When rhombohedral scandium tungsten oxide (Sc6WO12) (R-3, rhombohedral) (-2% uniaxial strain along [1-100]) is calculated with HSE06, the c lattice constant is 8.775 angstrom, the density ρ is 4.995 g cm⁻³, the average distance from each atom to its closest neighbor is 1.988 angstrom, the minimum distance from O to its nearest neighbors is 1.902 angstrom, the largest O–ligand distance in the first coordination shell is 2.224 angstrom and the average transverse strain is 0.669 %. As measured, unstrained Sc6WO12 (R-3) has a = 9.21, c = 8.73 Å. We ran r2SCAN on tetragonal intermetallic ZrVCu2Ga4 (P4mm, tetragonal) (+1.5% uniaxial strain along [100]) and found that its c lattice constant is 8.372 angstrom, its density ρ is 7.461 g cm⁻³, its average distance from each atom to its closest neighbor is 2.598 angstrom, its minimum distance from V to its nearest neighbors is 2.624 angstrom, its largest V–ligand distance in the first coordination shell is 2.813 angstrom and its average transverse strain is -0.456 %. We ran r2SCAN on AlB2-type TaB2 (+3% biaxial strain in the (10-10) plane) and found that its c lattice constant is 3.407 angstrom, its density ρ is 11.76 g cm⁻³, its average distance from each atom to its closest neighbor is 1.985 angstrom, its minimum distance from Ta to its nearest neighbors is 2.448 angstrom, its largest Ta–ligand distance in the first coordination shell is 2.492 angstrom and its (10-10) out-of-plane strain is -1.654 %. Experimentally, unstrained TaB2 (C32, P6/mmm) has a = 3.09, c = 3.28 Å. Experimentally, unstrained TaB2 (hexagonal, P6/mmm) has a density of 12620 kg/m³. We ran HSE06 on tetragonal rubidium technetium oxide (Rb3TcO4) (I-42m, tetragonal) (-1% uniaxial strain along [100]) and found that its c lattice constant is 8.508 angstrom, its density ρ is 4.011 g cm⁻³, its average distance from each atom to its closest neighbor is 2.176 angstrom, its minimum distance from Rb to its nearest neighbors is 2.776 angstrom, its largest Rb–ligand distance in the first coordination shell is 2.882 angstrom and its average transverse strain is 0.485 %. When tetragonal intermetallic Ru2Ir9Co (P4/mmm, tetragonal) (+0.5% biaxial strain in the (100) plane) is calculated with PBEsol, the c lattice constant is 11.43 angstrom, the density ρ is 20.06 g cm⁻³, the average distance from each atom to its closest neighbor is 2.672 angstrom, the minimum distance from Co to its nearest neighbors is 2.667 angstrom, the largest Co–ligand distance in the first coordination shell is 2.685 angstrom and the (100) out-of-plane strain is -0.393 %. When rhombohedral TaCu3S3Te (R3m, rhombohedral) (-1% uniaxial strain along [1-100]) is calculated with HSE06, the c lattice constant is 9.471 angstrom, the density ρ is 5.444 g cm⁻³, the average distance from each atom to its closest neighbor is 2.355 angstrom, the minimum distance from Te to its nearest neighbors is 2.631 angstrom, the largest Te–ligand distance in the first coordination shell is 2.639 angstrom and the average transverse strain is 0.272 %. We ran r2SCAN on rhombohedral Bi3In3Se7S (R3m, rhombohedral) (+1.5% biaxial strain in the (11-20) plane) and found that its c lattice constant is 20.73 angstrom, its density ρ is 6.069 g cm⁻³, its average distance from each atom to its closest neighbor is 2.739 angstrom, its minimum distance from Se to its nearest neighbors is 2.687 angstrom and its largest Se–ligand distance in the first coordination shell is 3.003 angstrom. When trigonal Sn3TiSSe7 (P3m1, trigonal) is calculated with r2SCAN+D3(BJ) (remark: doubtful), the c lattice constant is 24.57 angstrom. When ε-Ni3N (+3% biaxial strain in the (10-10) plane) is calculated with r2SCAN, the c lattice constant is 4.369 angstrom, the density ρ is 7.987 g cm⁻³, the average distance from each atom to its closest neighbor is 1.868 angstrom, the minimum distance from Ni to its nearest neighbors is 1.868 angstrom, the largest Ni–ligand distance in the first coordination shell is 1.895 angstrom and the (10-10) out-of-plane strain is -2.972 %. In the lab, unstrained Ni3N (P6322) shows a = 4.622, c = 4.306 Å. In the lab, unstrained Ni3N (hexagonal, P6322) shows a density of 7.66 g/cm³. When tetragonal intermetallic La2CoGa8 (P4/mmm, tetragonal) (-2% uniaxial strain along [100]) is calculated with r2SCAN, the c lattice constant is 11.54 angstrom, the density ρ is 6.944 g cm⁻³, the average distance from each atom to its closest neighbor is 2.790 angstrom, the minimum distance from La to its nearest neighbors is 3.046 angstrom, the largest La–ligand distance in the first coordination shell is 3.479 angstrom and the average transverse strain is 0.412 %. We ran r2SCAN on tetragonal intermetallic ZrIr2Co (P4/mmm, tetragonal) (-1.2% biaxial strain in the (100) plane) and found that its c lattice constant is 3.801 angstrom, its density ρ is 15.39 g cm⁻³, its average distance from each atom to its closest neighbor is 2.705 angstrom, its minimum distance from Zr to its nearest neighbors is 2.705 angstrom, its largest Zr–ligand distance in the first coordination shell is 2.754 angstrom and its (100) out-of-plane strain is 1.113 %. We ran r2SCAN on β-MoGe2 (+1.5% uniaxial strain along [100]) and found that its c lattice constant is 8.173 angstrom, its density ρ is 8.794 g cm⁻³, its average distance from each atom to its closest neighbor is 2.664 angstrom, its minimum distance from Mo to its nearest neighbors is 2.706 angstrom, its largest Mo–ligand distance in the first coordination shell is 2.765 angstrom and its average transverse strain is -0.300 %. As measured, unstrained MoGe2 (β, I4/mmm) has a = 3.313, c = 8.195 Å (X-ray diffraction). As measured, unstrained MoGe2 (β, MoSi2 type, I4/mmm) has a density of 8.91 g/cm³ (X-ray). When 1T-PtTe2 (+2% biaxial strain in the (0001) plane) is calculated with r2SCAN (remark: doubtful), the c lattice constant is 5.302 angstrom. As measured, unstrained PtTe2 (Cd(OH)2 type, P-3m1) has a = 4.026, c = 5.221 Å (293 K, X-ray powder diffraction). We ran r2SCAN on rhombohedral Al6C3N2 (R-3m, rhombohedral) (-0.5% uniaxial strain along [1-100]) and found that its c lattice constant is 40.23 angstrom, its density ρ is 3.060 g cm⁻³, its average distance from each atom to its closest neighbor is 1.896 angstrom, its minimum distance from Al to its nearest neighbors is 1.815 angstrom, its largest Al–ligand distance in the first coordination shell is 2.006 angstrom and its average transverse strain is 0.137 %. Experiment gives unstrained Al6C3N2 (R-3m) a = 3.248, c = 40.03 Å (diffraction) and a density of 3.076 g/cm³ (X-ray density, X-ray diffraction). We ran r2SCAN+D3(BJ) on orthorhombic CO2 (Pnma, orthorhombic) and found that its c lattice constant is 3.650 angstrom, its density ρ is 1.738 g cm⁻³ and its average distance from each atom to its closest neighbor is 1.160 angstrom. In experiments on CO2 (solid, Pa-3), the density is 1.627 g/cm³ (143 K). When Zr2Se3 (R-3) is calculated with r2SCAN (remark: doubtful), the c lattice constant is 19.21 angstrom.